Formula & Symmetry & Case & Theory & Remark & Result & experiment \\
\hline
Ga2AlPAs2 & P3m1 & - & PET-OMat-S (machine-learned potential) & - & Voigt–Reuss–Hill shear modulus 41.37 GPa; Young's modulus E in the Hill approximation 102.8 GPa; elastic stiffness constant C$_{11}$ 129.4 GPa; elastic stiffness constant C$_{12}$ 39.46 GPa; elastic stiffness constant C$_{13}$ 30.60 GPa; elastic stiffness constant C$_{33}$ 137.9 GPa & - \\
NiGe & P4/nmm, no. 129 & -3% (110) biaxial strain & r²SCAN & - & lattice parameter a 3.282 Å; unit cell dimension c 4.625 Å; ρ$_{calc}$ 8.768 g/cm³; mean distance to the closest neighbouring atom 2.273 Å; shortest center-to-vertex distance in the Ni coordination polyhedron 2.273 Å; longest center-to-vertex distance in the Ni coordination polyhedron 2.776 Å & - \\
CH$_5$NO$_2$ & Pc, no. 7 & - & LDA & - & atomic volume 7.8 Å^3/atom & - \\
CaHgSe2 & R-3m & - & WC & - & calculated energy gap 0.40 eV & - \\
Sb$_2$S$_3$ & P$\bar{1}$, no. 2 & - & rVV10 & - & ρ$_{calc}$ 3.947 g/cm³; mean distance to the closest neighbouring atom 2.498 Å; lattice parameter a 6.357 Å; lattice parameter b 8.729 Å; unit cell dimension c 10.61 Å; average of the 3 shortest interatomic distances from the Sb site 2.515 Å & Sb2S3 (stibnite, Pnma): density 4.63 g/cm³ (calculated from X-ray cell) \\
TaVSi2As2 & P4mm & - & PET-OMAD-S (machine-learned potential) & - & formation enthalpy -0.55 eV per atom & - \\
As$_4$Se$_3$ & R$\bar{3}$m, no. 166 & at 4.5 GPa & rev-vdW-DF2 & - & atomic volume 21.0 Å^3/atom & - \\
GaInAg$_2$O$_4$ & P$\bar{3}$m1, no. 164 & - & r²SCANh & - & calculated smallest direct gap 2.534 eV & - \\
InGa2Al3As6 & P3m1 & - & LDA & - & formation enthalpy -0.35 eV per atom & - \\
SnGa$_2$In & Fm$\bar{3}$m, no. 225 & - & LAK & - & ⟨v$_F$⟩ 12.80 10⁵ m/s & - \\
La$_2$BaSe$_3$ & P$\bar{3}$m1, no. 164 & shear strain of +3.6% between the [11$\bar{2}$0] and [0001] directions & PET-MAD-S 1.6 (machine-learned potential) & - & energy difference ΔE with respect to the unstrained lattice 5.692 meV atom⁻¹; shear stress 1.634 GPa & - \\
CuIn & P6$_3$/mmc, no. 194 & at 10 GPa & r²SCAN & - & volume strain ε$_V$ -9.029 % & - \\
Hf$_2$BiNaO$_6$ & Imm2, no. 44 & - & HISS+SOC & - & atomic volume 13.1 Å^3/atom & - \\
H & Pa$\bar{3}$, no. 205 & at 4 GPa & QSGW & - & calculated energy gap 14.21 eV & H2 (P63/mmc) at ambient pressure: band gap 14.5 eV (vacuum-ultraviolet absorption) \\
Rb$_3$Cs$_3$H$_3$Br$_2$Cl & Cm, no. 8 & - & r²SCAN & - & atomic volume 36.7 Å^3/atom & - \\
AlB2-type WB2 & P6/mmm & - & HSE06 & - & density of states N(E) averaged over approximately E$_F$ ± 0.4 eV 0.364 states/eV per atom & - \\
Pt$_2$Sn$_3$S$_8$Se$_2$ & P3m1, no. 156 & - & PET-OMat-S+D3(BJ) (machine-learned potential) & without LO-TO splitting & highest phonon wavenumber at q = 0 (without LO–TO splitting) 347 cm⁻¹ & - \\
GaAl$_2$Zr$_6$C$_3$ & C2/m, no. 12 & -2% (001) biaxial strain & r²SCAN & - & density of states N(E) averaged over approximately E$_F$ ± 0.4 eV 0.370 states/eV per atom; energy difference ΔE with respect to the unstrained lattice 13.17 meV atom⁻¹; direction-averaged in-plane stress σ$_{ip}$ (positive for tension) -6.244 GPa & - \\
LiCsTe & P$\bar{6}$m2, no. 187 & - & GGA-PBEsol & - & Voigt–Reuss–Hill shear modulus 11.37 GPa; Young's modulus E in the Hill approximation 28.20 GPa; elastic stiffness constant C$_{11}$ 36.97 GPa; elastic stiffness constant C$_{12}$ 13.16 GPa; elastic stiffness constant C$_{13}$ 8.09 GPa & - \\
TaLiO$_2$ & P6$_3$/mmc, no. 194 & - & GGA-PBEsol & - & θ$_D$ from elastic constants 535.1 K & - \\
Cd4Zn2SeS3Te2 & C2 & -1.5% biaxial strain in the (001) plane & r²SCAN & - & energy difference ΔE with respect to the unstrained lattice 2.180 meV atom⁻¹; direction-averaged in-plane stress σ$_{ip}$ (positive for tension) -0.884 GPa & - \\
ZnIr$_3$ & Cmmm, no. 65 & - & PET-MAD-S 1.6 (machine-learned potential) & without LO-TO splitting & highest phonon wavenumber at q = 0 (without LO–TO splitting) 212 cm⁻¹ & - \\
KB$_3$S$_5$ & P1, no. 1 & -2.4% [010] uniaxial strain & r²SCAN & - & calculated energy gap 2.82 eV & - \\
Zn$_3$CaGe & I4mm, no. 107 & - & r²SCAN & doubtful: it relaxed to a cell whose proportions differ from the given one's by over 8% & electron-phonon coupling parameter 0.372; mean free path of electrons at 300 K 11.72 nm & - \\